DFT results

GFN1-xTB (tight binding) run on Al8P3As5 (space group R3m, No. 160) (remark: without LO-TO splitting) finished: highest zone-center phonon = 433 cm-1
PBE run on zirconium(IV) sulfide (space group P42/nmc, No. 137) (remark: without LO-TO splitting) finished: highest zone-center phonon = 361 cm-1 [measured: ZrS2 (1T trigonal (phase I), P-3m1): highest zone-centre phonon = 332.7 cm⁻¹ (powder, Raman scattering)]
PBE run on Sr2TiPbO6 (space group Amm2) (remark: without LO-TO splitting) finished: highest zone-center phonon = 693 cm-1
MACE-MPA-0 (machine-learned potential) run on Ba2TiPbO6 (space group P4/mmm) (remark: without LO-TO splitting) finished: highest zone-center phonon = 643 cm-1
PBE run on GeSSe, sheet, +2.4% uniaxial strain in its plane, at right angles to a shortest lattice vector, other dimensions held (remark: without LO-TO splitting) finished: highest zone-center phonon = 349 cm-1
MACE-MPA-0 (machine-learned potential) run on NiSn8Sb (space group C222, No. 21) (remark: without LO-TO splitting) finished: highest zone-center phonon = 158 cm-1
PBEsol run on Li2CuBi (space group Fm-3m, No. 225), at 12 GPa (remark: without LO-TO splitting) finished: highest zone-center phonon = 416 cm-1
PBEsol run on HfMoO5 (space group Pm, No. 6) (remark: without LO-TO splitting) finished: highest zone-center phonon = 870 cm-1